Benchmark for K2TiSi3O9·H2O (P212121)

Volume. Measurements give 12.79 Å³/atom (293 K, diffraction). Calculations give 12.72 Å³/atom with DFT-r2SCAN.

Density. Experiment gives 2.701 g/cm³ (powder, calculated from X-ray cell, X-ray diffraction). Calculations give 2.7 g/cm³ with DFT-r2SCAN.